MACE-MPA-0 (machine-learned potential) predicts that LuGaGe (P-6m2) has a bulk modulus B of 75 GPa.
MEAM (force field) predicts that Co2Cu (P-3m1) (-1% equibiaxial strain in (0001)) has a V/N of 11.3 Å3/atom.
PET-MAD-S 1.6 (machine-learned potential) predicts that PtPd2Cd (C2/m) (remark: without LO-TO splitting) has a maximum zone-center phonon frequency (no LO-TO splitting) of 206 1/cm.
PBE predicts that Sr2MnCoO6 (Fm-3m) (-2.4% strain applied along the [110] axis) has a mass density of 5.684 g cm⁻³, an average distance from each atom to its closest neighbor of 2.058 Å, a minimum first-shell distance around O of 1.902 Å, a longest O bond length in the first coordination shell of 1.956 Å and a ⟨ε⊥⟩ of 0.628 %.
PBE gives wurtzite cadmium(II) telluride (+1.5% strain applied along the [1-100] axis) a theoretical band gap of 0.77 eV. In the lab, CdTe (P63mc) shows a band gap of 1.47 eV (film, UV-Vis absorption).
PBEsol gives Li2ZnTiH8 (P-1) (-1.5% strain applied along the [001] axis) (remark: doubtful) an average electron effective mass of 1.48 m_0.
PBEsol predicts that CdHfSi2O7 (C2) (-0.8% equibiaxial strain in (100)) has a reciprocal of the direction-averaged inverse hole effective mass of 1.957 m_0, an elastic strain energy of 1.157 meV atom⁻¹ and an average in-plane stress (tensile positive) of -1.681 GPa.
LDA gives WTiTe4 (Cm) a DOS within ~0.2 eV of EF of 0.662 states/eV per atom.
PBEsol predicts that BaMoP2O8 (C2/m) (+1% equibiaxial strain in (001)) has a magnetic moment of 0.17 μ_B/atom.
rev-vdW-DF2 gives ordered Mg0.4Zn0.6S0.8Se0.2 (R3m) a V/N of 22.0 Å3/atom.
PBEsol gives rock-salt nickel monoxide (remark: not the ground state) a VRH Poisson's ratio of 0.363, a polycrystalline longitudinal sound velocity of 5.905 km s⁻¹, a transverse sound velocity vt of the polycrystalline aggregate of 2.740 km s⁻¹ and a Debye temperature derived from elastic moduli of 447.0 K. Experimentally, it has a Poisson's ratio of 0.28 (single crystal, 298 K), a longitudinal speed of sound of 6.58 km/s (298 K), a transverse speed of sound of 3.68 km/s (293 K) and a Debye temperature of 578 K (NaCl structure, from elastic constants, from measured elastic constants).
PBE predicts that BaCa2Bi2 (Cmc21) has a V/N of 38.7 Å3/atom.